Task: estimate the r2SCAN result for Ag3Au12In [#187].
Answer: total DOS at the Fermi energy calculated with SOC 0.30 per eV per atom

Task: estimate the r2SCAN result for Zr5Al [#65].
Answer: compression modulus 98 GPa

Task: estimate the r2SCAN result for Y2ZrPd5Al2 [#127].
Answer: nearest-neighbour Pd–Al distance 2.51 Å, nearest-neighbour Zr–Pd distance 2.83 Å and nearest-neighbour Y–Al distance 2.88 Å

Task: estimate the r2SCAN result for Cs2RbAu3 [#123].
Answer: Vzz at the Cs nucleus -0.96 ×10²¹ V/m², EFG asymmetry parameter η at the Cs site 0.00, Cs quadrupolar coupling constant CQ (absolute value) 0.079 MHz, Cs NQR frequency ν_NQR (highest line) 0.017 MHz, Vzz at the Rb nucleus 1.42 ×10²¹ V/m² and EFG asymmetry parameter η at the Rb site 0.00

Q: What does r2SCAN give for Sr2RuCu3Ge4 [#115]?
A: The Ru quadrupolar coupling constant CQ (absolute value) is 46.7 MHz and the Ru NQR frequency ν_NQR (highest line) is 14.0 MHz.

Task: estimate the r2SCAN result for Co24Al5 [#217].
Answer: NN Co–Co separation 2.26 Å and nearest-neighbour Co–Al distance 2.48 Å

Task: estimate the r2SCAN+rVV10 result for AlPS4 [#112].
Answer: cell volume per atom 24 Å3/atom
Measurements on AlPS4 (P222) find a volume of 23.99 Å³/atom (diffraction).

Task: estimate the r2SCAN+SOC result for K2Li2SeS [#99].
Answer: spin splitting ΔEVB 0.00 meV and conduction-electron spin splitting 0.00 meV

Task: estimate the r2SCAN+rVV10 result for Ba3AgIn [Cmcm].
Answer: elastic constant C11 38.2 GPa, elastic constant C12 11.0 GPa, elastic constant C13 7.8 GPa, elastic constant C22 23.8 GPa, elastic constant C23 10.8 GPa and elastic constant C33 37.8 GPa

Task: estimate the r2SCAN result for Rb2PbCr2O8 [#166].
Answer: energy separation between the two highest valence bands 0.34 eV

Task: estimate the r2SCAN result for Ru4RhPt4 [#139].
Answer: absorptive part of the interband relative permittivity at 3 eV 19 and absorptive part of the interband relative permittivity at 5 eV 4.9

Q: What does r2SCAN give for AmOF [R-3m]?
A: The ΔE to next VB (same spin) is 0.00 eV.

Task: estimate the r2SCAN result for KZnBe3F9 [P-6c2].
Answer: avg. Bader charge (K) 0.93 e, avg. Bader charge (Zn) 1.56 e, avg. Bader charge (Be) 1.79 e and avg. Bader charge (F) -0.87 e

Task: estimate the r2SCAN result for C28H20N2 [#2].
Answer: bandgap (r2SCAN, SOC not included) 1.73 eV

Q: What does r2SCAN+rVV10 give for Nb3SeBr6Cl [#156]?
A: The Vzz at the Nb nucleus is -9.21 ×10²¹ V/m², the EFG asymmetry parameter η at the Nb site is 0.01, the Nb quadrupolar coupling constant CQ (absolute value) is 71.3 MHz, the Nb NQR frequency ν_NQR (highest line) is 11.9 MHz, the Vzz at the Se nucleus is -2.12 ×10²¹ V/m² and the EFG asymmetry parameter η at the Se site is 0.00.

Q: What does r2SCAN give for Ni3V2S8 [#55]?
A: The hole effective mass along the c axis is 1.6 m0, the hole effective mass along [010] is 2.8 m0 and the hole eff. mass (a direction) is 3.6 m0.

Task: estimate the r2SCAN+rVV10 result for Rb3Tl3MgBr8 [#166].
Answer: electron effective mass in the ab plane 0.47 m0 and electron m* (∥ c) 0.81 m0

Q: What does r2SCAN give for Sc12RuAl3 [P4/mmm]?
A: The μ_Ru is 0.17 μB.

Q: What does r2SCAN+rVV10 give for C9H13N4NdO9 [P-1] (remark: 4f levels left out)?
A: The dE_g/dP is -40.9 meV/GPa, the calculated band gap volume deformation potential is 1.22 eV, the calculated volume deformation potential of the minimum direct band gap is 0.99 eV and the bulk modulus −V(∂P/∂V) is 29.8 GPa.

Task: estimate the r2SCAN+rVV10 result for Sc5SnBi4 [#87].
Answer: per-atom electron population of the occupied Bi(6s) states 1.7, occupied Bi 6s band center relative to the Fermi level -10.68 eV, per-atom electron population of the occupied Bi(6p) states 3.9 and occupied Bi 6p band center relative to the Fermi level -2.15 eV

Task: estimate the r2SCAN result for Zr2TiNi4P4 [Pm].
Answer: cell volume per atom 14 Å3/atom

Task: estimate the r2SCAN+rVV10 shifted to the HSE06 gap result for K2HgGeBr6 [#146].
Answer: ordinary index no at 589 nm (E ⊥ c) 4.23 and refractive index for 589 nm light polarised parallel to the c-axis 3.80

Q: What does r2SCAN+rVV10 give for Ba6Ag2AuI3 [#12]?
A: The nearest-neighbour Ba–Au distance is 3.25 Å, the nearest-neighbour Ba–Ag distance is 3.31 Å and the nearest-neighbour Ba–I distance is 3.67 Å.

Task: estimate the r2SCAN result for CuAl3 [#86].
Answer: bare conduction-electron plasma energy Ep 6.01 eV, minimum unscreened plasma energy over polarizations 5.41 eV, lowest plasmon frequency 16.17 eV, plasmonic quality factor −ε1/ε2 at 633 nm 0.82, solar-weighted absorptance of an optically thick sample 19 % and T_lum (film thickness 10 nm) 8 %